Computed values

- GaAl7N8 (P3m1), P = 3 GPa: PBE0@PBE calculated smallest direct gap 5.483 eV
- Sn2SSe, two-dimensional structure: HSE06@PBE calculated smallest direct gap 1.385 eV
- Si3Sn (P-4m2), under biaxial strain of -0.8% in the (001) plane: HSE06@PBE calculated smallest direct gap 1.053 eV
- TiSiC2 (P3m1), +1.2% biaxial strain in the (0001) plane: PBE calculated smallest direct gap 1.111 eV
- WMoSTe3 (Pmc21), under biaxial strain of +3% in the (001) plane: vdW-DF-cx calculated smallest direct gap 0.744 eV
- Bi2ScAlO6 (P4/mmm): HSEsol calculated smallest direct gap 2.074 eV
- LiAgCl2 (I41/amd): r2SCAN calculated smallest direct gap 4.000 eV
- MgZnO2 (P3m1), +3% biaxial strain in the (0001) plane, other dimensions held: GW (G₀W₀@PBE) calculated smallest direct gap 3.148 eV; vs lab value: MgZnO2 (alloy, P63mc): band gap = 4.5 eV (film)
- Sb2SeTe2, two-dimensional structure: LDA calculated smallest direct gap 0.807 eV
- SnSi4C5 (P3m1): HSE06 calculated smallest direct gap 3.256 eV
- W3S4Se2, two-dimensional structure, under an in-plane biaxial strain of -1.2%: WC calculated smallest direct gap 1.879 eV
- TiWO5 (Cc), under biaxial strain of +1.6% in the (100) plane: PBE+U calculated smallest direct gap 2.252 eV
- Te2V2O9 (Fdd2), under biaxial strain of +3% in the (001) plane: PBE calculated smallest direct gap 2.117 eV; vs lab value: unstrained Te2V2O9 (Fdd2): band gap = 2.0 eV (single crystal, absorption edge)
- Sr3HfTi2O9 (P4/mmm), under biaxial strain of +2% in the (001) plane: PBE calculated smallest direct gap 2.109 eV
- GeSn3O4 (P4mm): rVV10 calculated smallest direct gap 1.628 eV
- Hf2TiO6 (I4/mmm), P = 12 GPa: GLLB-SC calculated smallest direct gap 3.421 eV